First-principles data

AlCu [P63/mmc] | DFT-PBEsol | bulk modulus 123 GPa
B2 rhodium aluminide [Pm-3m] | DFT-r2SCAN | volume per atom 13 Å3/atom
Cd2BeSeTe2 [I-4m2] | B3LYP | calculated electronic band gap 2.2 eV
antifluorite sodium selenide, biaxially strained by -0.5% in the (111) plane | DFT-r2SCAN | volume per atom 26 Å3/atom [lab value: unstrained Na2Se (Fm-3m): volume = 26.31 Å³/atom (diffraction)]
hexagonal indium(III) nitride | DFT-PBEsol | bulk modulus 135 GPa [lab value: bulk modulus = 139 GPa (wurtzite, from measured elastic constants)]
fcc La [Fm-3m] | DFT-r2SCAN | volume per atom 37 Å3/atom [lab value: volume = 37.30 Å³/atom (diffraction)]
CuAu-ordered GaAs0.5P0.5 [P-4m2] | PBE0 | calculated electronic band gap 2.6 eV [lab value: GaAs0.5P0.5 (alloy, F-43m): band gap = 2.05 eV]
rock-salt titanium mononitride, under an applied pressure of 1.5 GPa | PW91 | volume per atom 10 Å3/atom [lab value: TiN (Fm-3m) at ambient pressure: volume = 9.49 Å³/atom (diffraction)]
BN (boron nitride) [Fmm2], biaxially strained by -3% in the (010) plane | HSE06@PBE | calculated electronic band gap 4.8 eV [lab value: unstrained BN (hexagonal, P63/mmc): band gap = 6.0 eV]
rock-salt strontium selenide [Fm-3m], uniaxial strain ε = -0.75% along [001] | DFT-PBEsol | directionally averaged hole effective mass (harmonic mean) 0.402 m_e | isotropic shear modulus μ (Hill approximation) 29.59 GPa | Young's modulus (Voigt–Reuss–Hill average) 73.27 GPa | E(ε) − E(0) 0.599 meV atom⁻¹ | uniaxial stress σ (positive in tension) -0.812 GPa
face-centered cubic platinum, under an applied pressure of 10 GPa | DFT-r2SCAN | electronic DOS in a window of about ±0.2 eV centered on the Fermi energy 1.653 states/eV per atom | mean magnitude of the group velocity on the Fermi surface 4.601 10⁵ m/s | unscreened plasma energy averaged over polarisation directions 9.176 eV | orientation-averaged ρλ product 3.506 10⁻¹⁶ Ω m² [lab value: Pt (Fm-3m) at ambient pressure: plasma energy = 6.6 eV (300 K, infrared Drude fit)]
Hg4TeSe3 [P-43m] | PBE+D3(BJ) | calculated electronic band gap 0.0 eV
alpha-LiAlO2 [R-3m], at 4.5 GPa | PET-MAD-S 1.6 (machine-learned potential) | isotropic average of the lattice thermal conductivity tensor at 300 K 31.93 W m-1 K-1 | κph(300 K) perpendicular to the c axis 41.08 W m-1 K-1 | lattice thermal conductivity in the c direction at 300 K 13.62 W m-1 K-1 | directionally averaged lattice thermal conductivity at 300 K without isotope scattering 33.87 W m-1 K-1 [lab value: LiAlO2 (P41212) at ambient pressure: thermal conductivity = 13.5 W/(m K) (300 K, experimental value quoted from Ortiz et al.)]
zircon-type ZrSiO4 | rigid-ion Morse (force field) | volume per atom 11 Å3/atom [lab value: volume = 10.91 Å³/atom (diffraction)]
Cu3Au-type NbIr3 | DFT-PBEsol | elastic constant C44 269.8 GPa | Poisson's ratio (Voigt–Reuss–Hill average) 0.235 | polycrystalline longitudinal sound velocity 5.819 km/s | polycrystalline transverse sound velocity 3.423 km/s | Debye temperature from elastic wave velocities 462.1 K
CdAg [Pm-3m] | DFT-PBEsol | volume per atom 18 Å3/atom [lab value: volume = 18.46 Å³/atom (diffraction)]